Calculated properties

compound & space group & system & theory & result & observed \\
\hline
FeIr2Zn & P-6m2 & - & r²SCAN & calculated density 15.42 g cm⁻³; cohesive energy of the solid 5.26 eV atom⁻¹; DOS(E$_{F}$) 0.453 per eV per atom & - \\
Bi2Ni(TeO6)(SeO4)2 & P-31c & - & r2SCAN+rVV10 & calculated density 5.83 g cm⁻³; energy relative to competing phases 69 meV/atom; cohesive energy of the solid 3.86 eV atom⁻¹ & - \\
Ca$_{3}$CdZnAs$_{2}$Se$_{2}$ & R3m, #160 & neutral selenium vacancy defect, Se-rich & r²SCAN & defect formation enthalpy ΔH$_{f}$ 5.13 eV & - \\
TlBaCaY(C$_{2}$O$_{4}$)$_{4}$·8H$_{2}$O & I-4, #82 & - & derived from HSE06, and from the study of self-trapping (r2SCAN+rVV10, with the carrier's self-interaction removed), with any spin-orbit correction & calculated conduction band minimum relative to the small hole polaron level, with any spin-orbit correction to E$_{g}$ 1.85 eV & - \\
calcium tetrafluoroborate & P2$_{1}$/c, #14 & - & a hybrid's calculation of manganese's light (HSE06 ΔSCF on r2SCAN+U's structure, scaled to measurement) & Mn²⁺ photoluminescence (PL) energy 2.55 eV & - \\
KSr$_{2}$VO$_{5}$ & I4/mcm, #140 & - & HSE06 & calculated band gap 3.06 eV & - \\
AcTe$_{3}$ & P2$_{1}$/m, #11 & (100) surface plane & r2SCAN+rVV10 & surface energy γ 0.39 J/m² & - \\
Ca$_{3}$IrO$_{6}$ & R-3, #148 & (01-12) surface plane & r²SCAN & valence band maximum below the vacuum level 4.30 eV & - \\
Rb$_{3}$W$_{2}$Si$_{2}$N$_{8}$ & P-4m2, #115 & (112) surface plane & r²SCAN & WF 4.00 eV & - \\
SrPtO$_{3}$ & Pnma, #62 & - & HSE06 & calculated smallest valence-to-conduction band separation at the same k-point 3.74 eV & - \\
BaCu5Si3 & Cmcm & - & r²SCAN & bulk elastic modulus 102 GPa & - \\
Ag3CdO4 & P-43n & neutral O vacancy, O-rich & r²SCAN & defect formation enthalpy ΔH$_{f}$ 0.96 eV & - \\
Ga$_{2}$Ge$_{2}$SeS & R3m, #160 & - & r2SCAN+rVV10 & rigidity modulus 25 GPa; E 62 GPa & - \\
Bi$_{2}$Nb$_{4}$O$_{13}$ & Cmc2$_{1}$, #36 & - & r2SCAN+rVV10 & total magnetic moment per atom 0.00 Bohr magnetons per atom & - \\
KCu$_{3}$O$_{4}$ & Pm-3n, #223 & (221) surface plane & r2SCAN+U+rVV10 & surface energy γ 0.64 J/m² & - \\
CsCuTeS$_{3}$ & C2/m, #12 & - & r2SCAN+rVV10, with faces that a learned potential relaxed and DFT didn't & nanoparticle formation energy ΔE$_{f}$ at a size of 5 nm, using slab models relaxed only with a machine-learned interatomic potential -0.430 eV atom⁻¹ & - \\
Zn$_{2}$SeS & Pna2$_{1}$, #33 & - & r²SCAN & total magnetic moment per atom 0.00 Bohr magnetons per atom & - \\
CsAgHfTe$_{3}$ & Cmcm, #63 & - & r2SCAN+rVV10 & calculated density 6.75 g cm⁻³; energy relative to competing phases 39 meV/atom; cohesive energy of the solid 3.91 eV atom⁻¹; DOS(E$_{F}$) 0.02 per eV per atom & - \\
AgMo$_{2}$(PO$_{4}$)$_{3}$ & C2/c, #15 & (10-1) surface plane & r2SCAN+rVV10 & surface energy γ 1.06 J/m² & - \\
α-W2C & P-3m1 & - & r²SCAN & heat of formation 0.07 eV atom⁻¹ & formation enthalpy = -26.4 kJ/mol (298 K) \\
CsBaSr$_{2}$Mg$_{7}$Al$_{9}$N$_{16}$ & P1, #1 & (010) surface plane & r²SCAN & surface energy γ 1.43 J/m² & - \\
Pb2Al3O6 & C2/c & - & r²SCAN & calculated density 6.56 g cm⁻³; energy relative to competing phases 144 meV/atom; cohesive energy of the solid 5.49 eV atom⁻¹; DOS(E$_{F}$) 0.13 per eV per atom & - \\
LiBiTe$_{2}$ & R-3m, #166 & - & r2SCAN+rVV10 & bulk elastic modulus 34 GPa & - \\
SrBeSi & P6$_{3}$/mmc, #194 & (11-24) surface plane & r²SCAN & WF 3.26 eV & - \\